ScAl2N3 [P3m1] by LDA (VWN) => hole effective mass (harmonic mean over directions) 1.724 mₑ
rock-salt SrTe [Fm-3m], +1.2% biaxial strain in the (110) plane by WC => computed lowest direct band-gap energy E_dir 2.273 eV; vs lab value: unstrained SrTe (Fm-3m): smallest direct gap 3.6 eV (optical spectroscopy)